Simulation summary

copper metavanadate [P-1] / HSE06 / largest spin moment on one atom 0.769 μB [experimental value: ordered moment 0.7 μB (triclinic, for Cu, 0 K, powder neutron diffraction with NMR extrapolation)]
ZrTi2CdIn2 [I4/mmm], fixed ZrTi2ZnIn2 cell / PBEsol (remark: without LO-TO splitting) / highest zone-center phonon 269 cm-1